Sm2SiO4Te [P2_1/c]; r2SCAN; volume per atom 17 Å3/atom; vs measured: volume 16.62 Å³/atom (diffraction)
BaAg2Se2 [I41/amd]; r2SCAN+rVV10; calculated E_gap 2.2 eV
gallium(II) selenide [Pnnm]; HSE06; formation energy from the elements -0.6 eV atom⁻¹; vs measured: GaSe (phase not stated): formation enthalpy -146.4 kJ/mol (298 K)
KBiO2 [C2/c]; r2SCAN; volume per atom 19 Å3/atom; vs measured: volume 18.92 Å³/atom (diffraction)
SrMgSn2O6 [R3]; HSE06; calculated minimum direct band gap 4.41 eV; ρ_calc 5.83 g cm⁻³; energy relative to the most stable decomposition products 61 meV/atom
BaSrSnO4 [I4mm]; HSE06; magnetic moment per atom 0.0 μB/atom
α-lithium antimonide; r2SCAN; formation energy from the elements -0.7 eV atom⁻¹
samarium oxysulfide [P-3m1]; r2SCAN; formation energy from the elements -3.4 eV atom⁻¹; vs measured: formation enthalpy -1747 kJ/mol, or -3.621 eV/atom (powder, average of compiled experimental values)